Simulation summary

P4/nmm SnO(001) on Fd-3m Si(110), fit 3 by r2SCAN+rVV10 => work of separation 0.927 J/m², shortest distance across 2.60 Å, interface dipole -0.842 eV
P2₁/m Ta₂Se₃(101̄) deposited on Fm3̄m Li₂Te(111) by r2SCAN+rVV10 => shortest distance across 2.72 Å, interface dipole 0.363 eV
Ti₂Co (I4/mcm, no. 140) by GGA-PBEsol => volume 14.3 Å³ per atom; vs experimental value: Ti2Co (Fd-3m): volume = 12.70 Å³/atom (diffraction)
I4₁/amd MoB(001) deposited on P4₂/mnm ZnF₂(100) by r2SCAN+rVV10 (remark: this method failed a lab check: work of separation) => work of separation 1.12 J/m²
Pm3̄m ScRh₃(110) on top of F4̄3m GaP(110) by r2SCAN+rVV10 with HSE06 band edges (remark: this method failed a lab check: a barrier's change between two metals on one substrate) => electron barrier 1.31 eV, hole barrier 0.905 eV
P6̄m2 MoP(101̄1) on top of Pmc2₁ AlGaN₂(010) [wurtzite (10-10)], coincidence cell 2 by r2SCAN+rVV10 with HSE06 band edges (remark: this method failed a lab check: a barrier's change between two metals on one substrate) => electron barrier 2.06 eV, hole barrier 2.32 eV
Cmce Ba₂PdF₆(100) deposited on P4/nmm PrOCl(001) by r2SCAN+rVV10 with HSE06 band edges (remark: 4f levels left out) => valence offset (film less substrate) -0.883 eV, conduction offset (film less substrate) -2.75 eV
Fm3̄m Xe(100) deposited on P4̄m2 InGaSb₂(100) [zincblende (110)] by r2SCAN+rVV10 with HSE06 band edges => valence offset (film less substrate) -3.75 eV, conduction offset (film less substrate) 3.10 eV